Simulation summary

Crystal, Space group, Case, Method, Remark, Result, observed
hexagonal Rh6Sn3B2Bi2, "P-62m, no. 189", -, r2SCAN, -, density 10.34 g/cm³; formation energy ΔEcp relative to the most competing phases 308 meV/atom; crystal binding energy relative to isolated atoms 4.65 eV per atom; DOS at the Fermi level 0.42 per eV per atom, -
AgIn2AsTe2, Cc, -, HSE06, -, calculated bandgap 0.7 eV, -
MnAl2O4 spinel(331) surface, "Fd-3m, no. 227", -, r2SCAN+U, may be polar, E_surf 1.9 J/m², -
Sr3Au4Sn4, Immm, "gap: HSE06, wavelength: 365, period: 100, width: 30, height: 150", an index that was given by hand, with an index that was given by hand, ER of the wire-grid polarizer (WGP) at 365 nm 25.4 dB; pass-axis transmittance of the wire grid at 365 nm 65 %; film refractive index at 365 nm 2.31; optical constant k of the film at 365 nm 2.35, -
monoclinic Rb2GeS3, "C2/m, no. 12", -, r2SCAN+rVV10, -, calculated bandgap 2.6 eV, -
Na3Ti8O16, Pm, -, r2SCAN, -, modulus of rigidity (G) 79 GPa; Young's modulus 201 GPa, -
orthorhombic La3Ge2Cl, "Immm, no. 71", -, r2SCAN, -, "Λ at κ_cum/κL = 0.5 (r2SCAN phonon BTE, 300 K) 29.9 nm; 4-phonon to total scattering rate ratio for heat-carrying modes (phonon BTE, r2SCAN, 300 K) 11.1 %", -
tetragonal CaZn2Ge2, "I4/mmm, no. 139", -, r2SCAN, -, volume 19 Å3/atom, volume 19.23 Å³/atom (diffraction)
rhombohedral ZnInAsSe, "R3m, no. 160", -, r2SCAN, -, optical dielectric constant calculated with r2SCAN 9.00, -
rhombohedral Lu6WO12, "R-3, no. 148", -, Boltzmann equation in r2SCAN, -, "relative coherence contribution to the lattice thermal conductivity at 300 K (BTE, r2SCAN) 11.52 %; max/min LTC anisotropy at 300 K (DFT-r2SCAN + BTE) 1.31; lattice contribution to the thermal conductivity along the least conducting axis at 300 K, calculated by solving the BTE with the r²SCAN functional 3.71 W/(m·K); mean relative phonon linewidth at 300 K (r2SCAN) 2.5 %; avg. lattice thermal conductivity (LTC) at 300 K with the r2SCAN meta-GGA 4.1 W/(m·K)", -
triclinic Fe5(PO4)4, "P-1, no. 2", -, "PBEsol+U, on the structure from r2SCAN+U, of the electrons alone, at long wavelengths", -, birefringence 0.114; refr. index 1.954, -
orthorhombic NaAuGe, "Imm2, no. 44", -, r2SCAN, -, volume 20 Å3/atom, volume 20.09 Å³/atom (diffraction)
pyrochlore Lu2Ti2O7(331) surface, "Fd-3m, no. 227", -, r2SCAN, -, E_surf 1.3 J/m², -
tetragonal ordered ScIn0.75Al0.25, "P4/mmm, no. 123", -, r2SCAN, -, "ωp,mid/ωp,max (principal values) 1; solar absorptivity of a planar surface 47 %; −ε′/ε″ (1064 nm) 0.28; optical reflectance for 1064 nm light 59 %; reflectance contrast between polarisations at 1064 nm 6 points", -
tetragonal Ta4BeAl, "P4/mcc, no. 124", -, r2SCAN, -, volume 16 Å3/atom, -
monoclinic Pr2Dy3Si4, "P21/c, no. 14", -, r2SCAN, 4f moments left out; the magnetic order is undecided, net spin moment 0.1 μ_B/atom, -